## Cu3NbSSe3 (R3m, no. 160), +1% biaxial strain in the (11-20) plane
DFT (PBE) results
remark: doubtful
effective mass of electrons: 1.14 m_0

## AgCl2Cu (P3m1, no. 156), +3.6% biaxial strain in the (0001) plane, other dimensions held
DFT-LDA results
remark: doubtful: the gap is so narrow that the bands may be inverted
effective mass of electrons: 0.16 m_0

## BaLaLiO6Te (F-43m, no. 216)
r2SCAN meta-GGA results
remark: doubtful
effective mass of electrons: 2.13 m_0

## AsIn (F-43m, no. 216), at 3 GPa
MS2 results
remark: doubtful: the gap is so narrow that the bands may be inverted
effective mass of electrons: 0.02 m_0
experimental value: AsIn (F-43m) at ambient pressure: electron mass = 0.026 m_e

## AlBNP (P3m1), -2% biaxial strain in the (0001) plane
DFT (PBEsol) results
effective mass of electrons: 0.41 m_0

## monoclinic HfO2 (P21/c, no. 14), -4.5% biaxial strain in the (010) plane
WC results
effective mass of electrons: 1.04 m_0

## In4Ga3AlN8 (Pm), +1% biaxial strain in the (001) plane
DFT (PBE) results
effective mass of electrons: 0.08 m_0

## CaP2Zn2 (P-3m1, no. 164), -2% biaxial strain in the (0001) plane
PBEsol+D3(BJ) results
remark: doubtful
effective mass of electrons: 0.34 m_0

## wurtzite InP (P63mc), +3% uniaxial strain along [0001]
DFT (PBEsol) results
effective mass of electrons: 0.04 m_0
experimental value: InP (P63mc): electron mass = 0.078 m_e (nanostructure, along c, magneto-photoluminescence up to 29 T)

## CO8Si3 (Cmmm, no. 65)
WC results
effective mass of electrons: 0.51 m_0

## AsNa6O8P (P23, no. 195), at 2.5 GPa
RPBE results
effective mass of electrons: 0.49 m_0

## O6Si2Sn (C2, no. 5)
r2SCAN meta-GGA results
effective mass of electrons: 0.60 m_0

## H3LuO3 (P63, no. 173), +3% biaxial strain in the (11-20) plane, other dimensions held
DFT (PBE) results
remark: doubtful: a control may not isolate what it is meant to, or may not be quite as described
effective mass of electrons: 0.45 m_0

## Na2Zn2CSe (P4mm), -2.4% uniaxial strain along [001]
DFT (PBEsol) results
effective mass of electrons: 0.12 m_0

## W3MoS6Se2 (P3m1), +1.5% uniaxial strain along [11-20]
optB88-vdW results
effective mass of electrons: 0.67 m_0

## Pt2S2Se4Ti, ultrathin sheet
SCAN results
remark: doubtful
effective mass of electrons: 0.94 m_0

## LaNbO4 (Pmc21, no. 26)
DFT (PBEsol) results
effective mass of electrons: 1.97 m_0

## cubic CaHfO3
DFT (PBEsol) results
effective mass of electrons: 0.49 m_0

## AlF12GaNa6 (R-3m, no. 166)
DFT (PBEsol) results
effective mass of electrons: 0.58 m_0

## N2SiZn (R-3m, no. 166), +3.6% shear strain between [0001] and [11-20]
GLLB-SC results
effective mass of electrons: 0.41 m_0

## O9Sn2Sr3Zr (P-3m1, no. 164)
AM05 results
effective mass of electrons: 0.33 m_0

## In4SSe3 (P3m1, no. 156)
rev-vdW-DF2 results
remark: doubtful: the gap is so narrow that the bands may be inverted
effective mass of electrons: 0.06 m_0

## O4SiSn (I41md, no. 109), +0.5% uniaxial strain along [001]
PBE+D3(BJ) results
effective mass of electrons: 0.26 m_0

## AlN7Sc6 (C2/m, no. 12)
r²SCAN+rVV10 results
remark: doubtful
effective mass of electrons: 0.28 m_0